DFT results

- Au3Cu (space group Pm-3m), +0.5% biaxial strain in the (001) plane: EAM (force field) (remark: without LO-TO splitting) highest zone-center phonon frequency 155 cm-1
- gallium(III) nitride, at 7.5 gigapascals: PBE (remark: without LO-TO splitting) highest zone-center phonon frequency 688 cm-1; vs experiment: GaN (P63mc) at ambient pressure: highest zone-centre phonon 692 cm⁻¹ (300 K, inelastic x-ray scattering)